First-principles data

Calculations on Pb<sub>4</sub>CGe<sub>3</sub> [P-4m2] (-1.5% biaxial strain in the (001) plane) with HSEsol yield an atomic volume of 27 Å3/atom.
Calculations on ordered Mg<sub>0.5</sub>Zn<sub>0.5</sub>Cl<sub>2</sub> [I-4] with DFT (PBEsol) (remark: doubtful) yield an atomic volume of 28 Å3/atom.
Calculations on AlB2N3 [Imm2] (at 10 GPa) with r2SCAN meta-GGA yield an atomic volume of 7 Å3/atom.
With BEEF-vdW, we obtain for the Ti-Pd compound Ti<sub>3</sub>Pd [Pm-3n] an atomic volume of 16 Å3/atom.
Calculations on ordered RuRh<sub>2</sub>In<sub>2.5</sub>Ga<sub>0.5</sub> [I4mm] with PET-MAD-S 1.6 (machine-learned potential) yield an atomic volume of 16 Å3/atom.
Calculations on B2 RuAl [Pm-3m] (-1.5% uniaxial strain along [111]) with rev-vdW-DF2 yield an atomic volume of 13 Å3/atom. As measured, unstrained RuAl (Pm-3m) has a volume of 13.39 Å³/atom (diffraction).
With SevenNet-0 (machine-learned potential), we obtain for BNbO4 [F-43m] (+1% biaxial strain in the (001) plane) an atomic volume of 19 Å3/atom. When unstrained BNbO4 (I41/amd) is measured, the volume is 8.81 Å³/atom (diffraction).
With SCAN+rVV10, we obtain for tetragonal BiOCl [P4/nmm] an atomic volume of 19 Å3/atom. Experiment gives BiOCl (P4/nmm) a volume of 18.52 Å³/atom (diffraction).
With DFT (PBEsol), we obtain for BiSb (bismuth antimonide) [R3m] an atomic volume of 32 Å3/atom.
Calculations on wolframite-type NiMoO<sub>4</sub> (-3% biaxial strain in the (001) plane) with HSE06 hybrid DFT (remark: not the ground state) yield an atomic volume of 10 Å3/atom.
Calculations on PbSn<sub>3</sub>S<sub>4</sub> (lead tin sulfide) [Cmmm] with LAK yield an atomic volume of 27 Å3/atom.
Calculations on RuRhZnSn [F-43m] with SOGGA11 yield an atomic volume of 15 Å3/atom.
Calculations on NbTi<sub>3</sub>Ge<sub>2</sub> (niobium titanium germanide) [I4mm] with HSE06 hybrid DFT yield an atomic volume of 16 Å3/atom.
Calculations on Mo2CuNi [Pmm2] with OFR2 yield an atomic volume of 13 Å3/atom.
Calculations on Zr2SnS6 [C2/m] with r2SCAN+rVV10+SOC yield an atomic volume of 23 Å3/atom.
With SevenNet-0 (machine-learned potential), we obtain for the Nb-Cu compound Nb<sub>3</sub>Cu<sub>2</sub> [I4/mmm] (remark: doubtful: it relaxed to a cell whose proportions differ from the given one's by over 8%) an atomic volume of 16 Å3/atom.
Calculations on TaMoCSe<sub>2</sub> [P3m1] with r2SCAN+D3(BJ) yield an atomic volume of 17 Å3/atom.
Calculations on Ba<sub>2</sub>MgSeO<sub>6</sub> [Fm-3m] with mBEEF yield an atomic volume of 13 Å3/atom.
Calculations on lithium aluminum selenide [No. 164] with DFT-LDA yield an atomic volume of 18 Å3/atom.
Calculations on ordered Ga<sub>0.4</sub>Al<sub>0.6</sub>N [R3m] with r2SCAN meta-GGA yield an atomic volume of 11 Å3/atom.
With r2SCAN+rVV10, we obtain for GaZrCN [R3m] an atomic volume of 13 Å3/atom.
With HSE06 hybrid DFT, we obtain for TlBiTe2 [R3m] an atomic volume of 36 Å3/atom.
With MACE-MPA-0 (machine-learned potential), we obtain for wurtzite InP (+1.5% uniaxial strain along [1-100]) an atomic volume of 27 Å3/atom. Experimentally, unstrained InP (F-43m) has a volume of 25.03 Å³/atom (diffraction).
With WC, we obtain for ordered Na<sub>0.5</sub>Rb<sub>0.5</sub>Te<sub>0.5</sub>Se<sub>0.5</sub> [P3m1] an atomic volume of 37 Å3/atom.